r2SCAN+rVV10 predicts that ZnSnS<sub>2</sub> (Pm, #6) (under uniaxial strain of +2% in the [100] direction) has an average volume per atom of 25.8 Å3/atom. PET-OMat-S (machine-learned potential) gives YGaN<sub>2</sub> (P-6m2, #187) an elastic stiffness c44 of 85.63 GPa. PET-OMat-S (machine-learned potential) predicts that hexagonal FeSe (P6<sub>3</sub>/mmc, #194) ((0001)-plane biaxial strain: -0.75%) has an average volume per atom of 16.6 Å3/atom. Experiment gives unstrained FeSe (P63/mmc) a volume of 17.06 Å³/atom (diffraction). AM05 gives VTaO<sub>5</sub> (P2<sub>1</sub>/m, #11) a calculated band-gap energy of 1.51 eV. r²SCAN predicts that a free-standing 2D crystal of WSSe has an electron affinity χ of 3.80 eV. GFN1-xTB (tight binding) gives AlGa<sub>5</sub>N<sub>6</sub> (Cm, #8) an average volume per atom of 12.8 Å3/atom. PET-OMat-S (machine-learned potential) gives FeCrGe (P63/mmc) a minimum optical phonon frequency ω<sub>min</sub> at the Γ point (imaginary modes negative) of 25.07 cm^-1. GW (G0W0@PBE) predicts that chlorargyrite (AgCl) ((111) biaxial strain, ε<sub>∥</sub> = -3%, ε<sub>⊥</sub> = 0) has a calculated band-gap energy of 2.31 eV. In the lab, unstrained AgCl (rock-salt, Fm-3m) shows a band gap of 3.2 eV (300 K, indirect). PBEsol gives rock-salt MgTe an average volume per atom of 25.8 Å3/atom. In the lab, MgTe (P63mc) shows a volume of 33.00 Å³/atom (diffraction). rSCAN gives AlMo<sub>2</sub>N<sub>3</sub> (P-3m1, #164) (at a pressure of 1.5 GPa) a near-Fermi-level density of states (DOS, window half-width ≈ 0.2 eV) of 0.377 states/eV per atom. LDA predicts that CdYRbN<sub>2</sub> (Ima2, #46) (remark: doubtful: the gap is so narrow that the bands may be inverted) has a conduction-band effective mass of 0.26 m0. r²SCAN predicts that Sn2HfRuO6 (P4/mmm) has a net magnetic moment μ of 0.20 μB/atom. PBE predicts that InAlO3 (R3c) (remark: without LO-TO splitting) has a highest optical phonon frequency at Γ of 656 cm^-1. PET-OMat-S (machine-learned potential) predicts that NiPt<sub>2</sub>CoFe<sub>4</sub> (Cm, #8) ((001)-plane biaxial strain: -1.5%) has an average volume per atom of 12.5 Å3/atom. PET-OMat-S (machine-learned potential) gives AsTe (Fm-3m, #225) ((111)-plane biaxial strain: +0.5%) a strain energy E<sub>s</sub> of 0.120 meV per atom and a half-trace of the in-plane stress tensor (compression negative) of 0.180 GPa. PBE predicts that MgGaAlSe<sub>4</sub> (R3m, #160) (remark: without LO-TO splitting) has a highest optical phonon frequency at Γ of 328 cm^-1. PBEsol gives Fe<sub>2</sub>ScY<sub>4</sub>Mg (R-3m, #166) (same cell size and shape as MgY<sub>4</sub>ScOs<sub>2</sub>) a near-Fermi-level density of states (DOS, window half-width ≈ 0.2 eV) of 1.534 states/eV per atom, a spin polarisation of the electronic states near the Fermi level of -46.69 % and a max. atomic spin moment m<sub>s</sub> of 2.054 μB. PBEsol gives Au<sub>5</sub>Ca (F-43m, #216) an average volume per atom of 19.4 Å3/atom. PET-OMAD-S (machine-learned potential) gives Sn<sub>4</sub>AgAu<sub>3</sub> (R3, #146) ((0001)-plane biaxial strain: -0.5%) a strain energy E<sub>s</sub> of 0.276 meV per atom and a half-trace of the in-plane stress tensor (compression negative) of -0.411 GPa. MACE-MPA-0 (machine-learned potential) gives NbScSi<sub>4</sub> (I4/mmm, #139) an average volume per atom of 17.3 Å3/atom. RPBE gives Hg<sub>4</sub>STe<sub>2</sub>Se (Pmm2, #25) an E<sub>form</sub> of -0.31 eV per atom. PBEsol predicts that Cs<sub>2</sub>SeBr<sub>6</sub> (Fm-3m, #225) (uniaxial [111] strain of +2.4%, laterally clamped) has a minimum optical phonon frequency ω<sub>min</sub> at the Γ point (imaginary modes negative) of 33.74 cm^-1, a direction-averaged optical dielectric constant of 4.348, a long-wavelength index of refraction (isotropic average) of 2.085 and a birefringence Δn (n<sub>e</sub> − n<sub>o</sub>) of -0.036. PBEsol+D3(BJ) gives alpha-cristobalite-like CO<sub>2</sub> (remark: without LO-TO splitting) a highest optical phonon frequency at Γ of 1266 cm^-1. When CO2 (alpha-CO2 (cubic), Pa-3) is measured, the highest zone-centre phonon is 2344 cm⁻¹ (film, 65 K, infrared transmission spectroscopy). PBE gives Mg<sub>2</sub>GeSiN<sub>4</sub> (Pc, #7) a conduction-band effective mass of 0.30 m0.